DFT results

At the GFN1-xTB (tight binding) level, GeSi7C8 [P3m1, no. 156] shows a mean atomic volume of 11.4 Å^3/atom. At the PBEsol level, Al5GaP6 [P31m] (+1.6% biaxial strain in the (0001) plane) shows an E(ε) − E(0) of 6.044 meV/atom and a mean in-plane normal stress in the tension-positive convention of 2.890 GPa. According to revTPSS, LaScAl2O6 [I-42m, no. 121] has a theoretical smallest direct gap of 3.052 eV. According to PBE, SrPbRu2O6 [I-42m, no. 121] (+2.4% biaxial strain in the (100) plane) has a magnetic moment of 0.37 Bohr magnetons per atom. According to PBE, MoP [P-6m2] (-2.25% biaxial strain in the (0001) plane) has a min. optical phonon freq. at Γ (imag. as negative) of 407.3 cm^-1. According to PBE0@PBE, HgZnS2 [Cm, no. 8] (+1.5% biaxial strain in the (010) plane, other dimensions held) has a theoretical energy band gap of 1.99 eV. According to PBEsol, hexagonal RbMgF3 [P63/mmc] (+2.4% biaxial strain in the (0001) plane) has a unit cell dimension a of 5.969 Å, a c of 14.05 Å, a theoretical density of 3.833 g/cc, an average nearest-neighbour interatomic distance of 2.193 Å, a minimum first-shell distance around Rb of 2.875 Å and a distance from Rb to its farthest first-shell neighbor of 3.054 Å. Experimentally, unstrained RbMgF3 (6-layer polytype, P63/mmc) has a = 5.837, c = 14.209 Å (single crystal, 301 K, single-crystal X-ray diffraction). According to GFN1-xTB (tight binding), W2Mo2S7Se [Pm] (-3% uniaxial strain along [010]) has a theoretical energy band gap of 1.51 eV. According to PBE, tetragonal Mo5Si3 [I4/mcm] (+0.5% biaxial strain in the (001) plane) has a unit cell dimension a of 9.736 Å, a c of 4.897 Å, a theoretical density of 8.070 g/cc, an average nearest-neighbour interatomic distance of 2.525 Å, a minimum first-shell distance around Mo of 2.449 Å and a distance from Mo to its farthest first-shell neighbor of 3.268 Å. In the lab, unstrained Mo5Si3 (W5Si3 type, I4/mcm) shows a = 9.62, c = 4.9 Å. In the lab, unstrained Mo5Si3 (tetragonal, I4/mcm) shows a density of 8.24 g/cm³. According to PET-MAD-S 1.6 (machine-learned potential), Nb4CP3 [Pmmm, no. 47] has a mean atomic volume of 15.1 Å^3/atom. At the PBE+U level, FeZrO3 [R3c] shows a mean atomic volume of 12.1 Å^3/atom. According to PBEsol, GaScO3 [Cm] has a mean atomic volume of 11.2 Å^3/atom.